First-principles data

compound & space group & case & expt. & functional & result \\
\hline
cubic rubidium silicofluoride & - & ε_[001] = -0.5%, uniaxial & unstrained Rb2SiF6 (Fm-3m): density = 3.332 g/cm³ & DFT (PBE) & volumetric mass density 3.232 g cm⁻³; mean distance to the closest neighbouring atom 2.022 Å; d$_{min}$(Rb–first shell) 3.081 Å; distance from rubidium to the furthest atom in its first coordination sphere 3.089 Å; mean strain normal to the load axis 0.156 % \\
Hg$_2$Zn$_2$SeTe$_3$ & R3m & - & - & DFT (PBE) & volumetric mass density 6.533 g cm⁻³; mean distance to the closest neighbouring atom 2.688 Å; lattice parameter a 4.466 Å; lattice parameter c 43.88 Å; mean Hg-site bond distance (CN = 4) 2.775 Å \\
Ag$_3$Sb & Pmm2 & - & density = 9.75 g/cm³ (dyscrasite, calculated from X-ray cell), a = 3.008, b = 4.828, c = 5.214 Å (diffraction, on the paper's own axes) & DFT (PBEsol) & volumetric mass density 9.815 g cm⁻³; mean distance to the closest neighbouring atom 2.901 Å; lattice parameter a 3.147 Å; cell parameter along the b axis 4.694 Å; lattice parameter c 5.101 Å; shortest Ag–X distance (X any atom) 2.884 Å \\
BaCo2As2 & I4/mmm & - & a = 3.958, c = 12.67 Å (ThCr2Si2-type tetragonal, x-ray diffraction) & DFT (PBEsol) & volumetric mass density 7.082 g cm⁻³; mean distance to the closest neighbouring atom 2.513 Å; lattice parameter a 3.886 Å; lattice parameter c 12.58 Å; mean Ba-site bond distance (CN = 22) 3.665 Å \\
CuNiSb$_2$ & P-3m1 & - & a = 4.051, c = 5.138 Å (diffraction) & DFT (PBE) & volumetric mass density 8.079 g cm⁻³; mean distance to the closest neighbouring atom 2.608 Å; lattice parameter a 4.106 Å; lattice parameter c 5.149 Å; mean Cu-site bond distance (CN = 8) 2.712 Å \\
In$_4$N$_3$F$_3$ & C2 & - & - & DFT (PBEsol) & volumetric mass density 6.605 g cm⁻³; mean distance to the closest neighbouring atom 2.163 Å; lattice parameter a 10.64 Å; cell parameter along the b axis 5.260 Å; lattice parameter c 5.761 Å; lattice angle β of the conventional cell 119.4 deg \\
rock salt lead monotelluride & - & - & density = 8.16 g/cm³ (300 K), a = 6.46 Å (cubic, 298 K) & DFT (PBEsol) & volumetric mass density 8.344 g cm⁻³; mean distance to the closest neighbouring atom 3.218 Å; lattice parameter a 6.435 Å; mean Pb-site bond distance (CN = 6) 3.218 Å \\
TaC & P63/mmc & - & TaC (cubic, Fm-3m): density = 14.5 g/cm³ (293 K) & DFT (PBE) & volumetric mass density 13.55 g cm⁻³; mean distance to the closest neighbouring atom 2.282 Å; lattice parameter a 3.134 Å; lattice parameter c 5.559 Å; mean C-site bond distance (CN = 6) 2.282 Å \\